Simulation summary

At the vdW-DF-C09 level, In2TeSe in R3m (remark: without LO-TO splitting) shows a highest zone-center phonon of 212 cm⁻¹.
According to LDA, LiCaAlP2 in Pmmm (remark: without LO-TO splitting) has a highest zone-center phonon of 488 cm⁻¹.
According to r2SCAN, GaAlPSb in Pmm2 (remark: without LO-TO splitting) has a highest zone-center phonon of 397 cm⁻¹.
At the LDA level, PbGe2C in P3m1 (remark: without LO-TO splitting) shows a highest zone-center phonon of 706 cm⁻¹.
According to GFN1-xTB (tight binding), InGaAlP3 in Imm2 (remark: without LO-TO splitting) has a highest zone-center phonon of 380 cm⁻¹.
At the PET-MAD-S 1.6 (machine-learned potential) level, tetragonal moly disilicide (remark: without LO-TO splitting) shows a highest zone-center phonon of 424 cm⁻¹. When MoSi2 (I4/mmm) is measured, the highest zone-centre phonon is 440 cm⁻¹ (Raman scattering).
At the GFN1-xTB (tight binding) level, cubic aluminium arsenide (remark: without LO-TO splitting) shows a highest zone-center phonon of 338 cm⁻¹. When AlAs (F-43m) is measured, the highest zone-centre phonon is 363 cm⁻¹ (zinc blende, Raman).
According to PBEsol, ZrGeSiN4 in Cm (remark: without LO-TO splitting) has a highest zone-center phonon of 958 cm⁻¹.
According to GFN1-xTB (tight binding), SnSi2 in I-4m2 (+1.6% biaxial strain in (110), no Poisson relaxation) (remark: without LO-TO splitting) has a highest zone-center phonon of 412 cm⁻¹.
According to PBE, InGaSb2 in P3m1 (remark: without LO-TO splitting) has a highest zone-center phonon of 195 cm⁻¹.
According to WC, an ultrathin sheet of WSSe (remark: without LO-TO splitting) has a highest zone-center phonon of 417 cm⁻¹.
According to PET-OMAD-S (machine-learned potential), AgPb4Se4S4 in R3m (remark: without LO-TO splitting) has a highest zone-center phonon of 301 cm⁻¹.
At the LDA level, Pb2SSe in Amm2 (remark: without LO-TO splitting) shows a highest zone-center phonon of 215 cm⁻¹.
At the GFN1-xTB (tight binding) level, Ga5PAs4 in Cm (remark: without LO-TO splitting) shows a highest zone-center phonon of 308 cm⁻¹.
At the GFN1-xTB (tight binding) level, SnGe2Si2 in Cm (remark: without LO-TO splitting) shows a highest zone-center phonon of 455 cm⁻¹.
At the PBEsol level, BiAlS3 in R3c (remark: without LO-TO splitting) shows a highest zone-center phonon of 345 cm⁻¹.
At the rigid-ion Morse (force field) level, Ba2TiSnO6 in Fm-3m (+2.4% biaxial strain in (001), no Poisson relaxation) (remark: without LO-TO splitting) shows a highest zone-center phonon of 739 cm⁻¹.
According to PET-OMat-S (machine-learned potential), PbGe4SiN8 in C2/m (remark: without LO-TO splitting) has a highest zone-center phonon of 752 cm⁻¹.
According to PBEsol, an ultrathin sheet of bismuth thiobromide (isotropic in-plane strain of +0.75%) (remark: without LO-TO splitting) has a highest zone-center phonon of 236 cm⁻¹.
According to SevenNet-l3i5 (machine-learned potential), HgBe4Te5 in I-4m2 (remark: without LO-TO splitting) has a highest zone-center phonon of 462 cm⁻¹.
At the PBEsol level, an ultrathin sheet of niobium(IV) sulfide (remark: without LO-TO splitting) shows a highest zone-center phonon of 388 cm⁻¹.
At the PET-OMAD-S (machine-learned potential) level, yttrium monoselenide in Fm-3m (at the lattice parameters of YTe) (remark: without LO-TO splitting) shows a highest zone-center phonon of 140 cm⁻¹.
At the GFN1-xTB (tight binding) level, In4P2AsSb in P-4m2 (under biaxial strain of -1.5% in the (001) plane) (remark: without LO-TO splitting) shows a highest zone-center phonon of 342 cm⁻¹.
According to PBE+D3(BJ), In2SeS in P-6m2 (remark: without LO-TO splitting) has a highest zone-center phonon of 273 cm⁻¹.